Calculated properties

[PET-OMAD-S (machine-learned potential)] antiperovskite Ca3NSb, -1.6% uniaxial strain parallel to [001]: mean atomic volume = 22 Å³/atom; vs measured: unstrained Ca3NSb (Pm-3m): volume = 22.87 Å³/atom (diffraction)
[PBE+D3(BJ)] CsCl-type LiAg: mean atomic volume = 15 Å³/atom; vs measured: volume = 15.90 Å³/atom (diffraction)
[DFT (LDA)] Ti2CS (P63/mmc), at 10 GPa: mean atomic volume = 11 Å³/atom; vs measured: Ti2CS (P63/mmc) at ambient pressure: volume = 12.49 Å³/atom (diffraction)
[DFT-PBEsol] SbGaNAs (Pmm2, No. 25): mean atomic volume = 19 Å³/atom
[PET-OMAD-S (machine-learned potential)] ZrNb3C4 (Pm-3m, No. 221): mean atomic volume = 11 Å³/atom
[DFT (LDA)] InCuS2 (P3m1, No. 156): mean atomic volume = 18 Å³/atom; vs measured: InCuS2 (I-42d): volume = 21.04 Å³/atom (diffraction)
[DFT (r2SCAN)] NaIn (Fd-3m), +2.4% biaxial strain in the (001) plane: mean atomic volume = 25 Å³/atom; vs measured: unstrained NaIn (Fd-3m): volume = 24.63 Å³/atom (diffraction)
[DFT-PBEsol] NaAlSi (P4/nmm), at 2 GPa: mean atomic volume = 20 Å³/atom; vs measured: NaAlSi (P4/nmm) at ambient pressure: volume = 21.03 Å³/atom (diffraction)
[GFN1-xTB (tight binding)] SnSi7 (P-4m2, No. 115): mean atomic volume = 23 Å³/atom
[optB88-vdW] SnSi3 (Fmm2, No. 42), under biaxial strain of +0.5% in the (001) plane: mean atomic volume = 25 Å³/atom
[DFT-PBEsol] antifluorite Rb2S (Fm-3m, No. 225), +2.25% uniaxial strain parallel to [001]: mean atomic volume = 38 Å³/atom; vs measured: unstrained Rb2S (Fm-3m): volume = 37.31 Å³/atom (diffraction)
[DFT-PBE] TiAgRu2 (I-4m2): mean atomic volume = 15 Å³/atom